At the PBEsol level, Sr₂RuFeO₆ [P4/mmm] (+0.75% axial strain in the [110] direction) shows a magnetization M of 0.5 Bohr magnetons per atom. At the PBE+U level, Pb2VO2F5 [P-1] shows a magnetization M of 0.0 Bohr magnetons per atom. At the r²SCAN level, Sr2TiRuO6 [P4/mmm] (+2.4% biaxial strain in the (100) plane, other dimensions held) shows a magnetization M of 0.2 Bohr magnetons per atom. At the PBEsol level, BiVO₃ [R3m] shows a magnetization M of 0.4 Bohr magnetons per atom. According to PBE, Zr₂VRu₃Si₃ [Amm2] (+1% (001) biaxial strain) has a magnetization M of 0.1 Bohr magnetons per atom. At the PBEsol level, MnCo3 [R-3m] (-0.5% biaxial strain in the (0001) plane) shows a magnetization M of 2.0 Bohr magnetons per atom. Measurements on unstrained Co0.75Mn0.25 (alloy, Fm-3m) find a saturation moment per atom of 0.5 μB (magnetisation). According to PBE, VSSe [P-6m2] (+1% biaxial strain in the (0001) plane) has a magnetization M of 0.2 Bohr magnetons per atom. According to PBE, PtFe [Pm-3m] (remark: not the ground state) has a magnetization M of 1.7 Bohr magnetons per atom. Experimentally, PtFe (L1_0, P4/mmm) has a saturation moment per atom of 1.7 μB (approximate value, magnetometry).